First-principles data

When an atomically thin sheet of SnO (-1% equibiaxial in-plane strain) is calculated with LDA, the EA is 3.27 eV.
We ran r2SCAN on ZrGeSi2O8 in C2/m and found that its direction-averaged hole mass m<sub>h</sub> (harmonic mean) is 1.510 m_e.
When orthorhombic CoNi<sub>2</sub>Cu<sub>4</sub> in Imm2 (+2.25% [010] uniaxial strain) is calculated with EAM (force field), the volume per atom is 11.5 A^3/atom.
We ran LDA on Ge2VSbTe5 in P3m1 and found that its net magnetization is 0.23 μB per atom.
When Mn6Pt5Co in Pmmm is calculated with PET-OMat-S (machine-learned potential), the ΔE<sub>f</sub> is -0.30 eV atom⁻¹.
When InAgOTe in P3m1 is calculated with RPBE, the electronic DOS in a window of about ±0.2 eV centered on the Fermi energy is 0.444 states/eV per atom and the average electron speed at the Fermi level is 4.443 10⁵ m/s.
We ran r2SCAN on tetragonal K<sub>3</sub>TaO<sub>8</sub> in I-42m (remark: without LO-TO splitting) and found that its highest phonon wavenumber at q = 0 (without LO–TO splitting) is 902 cm-1. Experimentally, it has a highest zone-centre phonon of 833 cm⁻¹ (powder, room-temperature Raman).
We ran mBJ on monoclinic Cu<sub>2</sub>InGaO<sub>4</sub> in C2/m and found that its calculated bandgap energy is 0.89 eV.
When tetragonal ordered Sn<sub>0.5</sub>Ge<sub>0.5</sub>Se<sub>2</sub> in I-4 (+1.5% equibiaxial strain in (001)) is calculated with PBE, the ε<sub>s</sub> is 10.4.
When Na2Li2VO4 in Cmcm is calculated with PBE+U, the net magnetization is 0.11 μB per atom.
We ran LDA+U on CoCl2 in P-3m1 and found that its volume per atom is 19.2 A^3/atom. In experiments on CoCl2 (R-3m), the volume is 21.09 Å³/atom (diffraction).
We ran r2SCAN on orthorhombic MgSiN<sub>2</sub> in Pna2<sub>1</sub> (+2.4% [010] uniaxial strain) (remark: without LO-TO splitting) and found that its highest phonon wavenumber at q = 0 (without LO–TO splitting) is 964 cm-1. In experiments on unstrained MgSiN2 (wurtzite-derived orthorhombic, Pna21), the highest zone-centre phonon is 1026 cm⁻¹ (powder, Raman).
When an atomically thin sheet of ZrSe<sub>2</sub> (+1.2% uniaxial strain along the shortest lattice vector) is calculated with PBE, the IP is 5.63 eV.
We ran PBE on an atomically thin sheet of ordered MoSe<sub>0.5</sub>S<sub>1.5</sub> (+1.2% uniaxial strain along the shortest lattice vector) (remark: doubtful) and found that its EA is 4.04 eV.
We ran PBE on tetragonal BaPbTi<sub>2</sub>O<sub>6</sub> in P4/mmm and found that its density is 6.951 g/cm3, its mean nearest-neighbour distance is 2.157 Å, its cell parameter a is 4.004 Å, its cell length c is 7.992 Å and its mean Ti-site bond distance (CN = 6) is 2.001 Å.
We ran PET-OMat-S (machine-learned potential) on orthorhombic MnPtNi<sub>2</sub> in Pmmm and found that its bulk modulus B<sub>0</sub> is 163 GPa.
We ran rev-vdW-DF2 on SiH in P-3m1 and found that its G<sub>H</sub> is 19.65 GPa, its VRH Young's modulus is 46.62 GPa, its single-crystal elastic constant C11 is 115.3 GPa, its single-crystal elastic constant C12 is 29.98 GPa and its single-crystal elastic constant C13 is 6.45 GPa.
When trigonal In<sub>3</sub>Ga<sub>5</sub>Se<sub>6</sub>S<sub>2</sub> in P3m1 is calculated with LDA, the calculated bandgap energy is 0.58 eV.
We ran WC on tetragonal Ag<sub>2</sub>GaAlS<sub>4</sub> in I-4 and found that its direction-averaged hole mass m<sub>h</sub> (harmonic mean) is 0.538 m_e.
We ran SevenNet-0 (machine-learned potential) on trigonal CoNi<sub>2</sub>Si<sub>6</sub> in P-3m1 (+2.4% [0001] uniaxial strain, lateral dimensions fixed) and found that its ΔE vs. the undeformed cell is 4.185 meV atom⁻¹ and its uniaxial stress σ (positive in tension) is 4.229 GPa.
We ran PBEsol on cubic Sr<sub>2</sub>LuIn in Fm-3m and found that its electronic DOS in a window of about ±0.2 eV centered on the Fermi energy is 0.551 states/eV per atom and its average electron speed at the Fermi level is 3.841 10⁵ m/s.
When W3MoSe8 in P-6m2 is calculated with LDA, the calculated bandgap energy is 0.76 eV.
When trigonal HfZrCN in P3m1 (+1.2% [1-100] uniaxial strain) is calculated with r2SCAN, the average lateral strain is -0.242 %.
We ran LAK on tetragonal In<sub>2</sub>CdO<sub>4</sub> in I4/mmm (at 4 GPa) and found that its electronic DOS in a window of about ±0.2 eV centered on the Fermi energy is 0.076 states/eV per atom.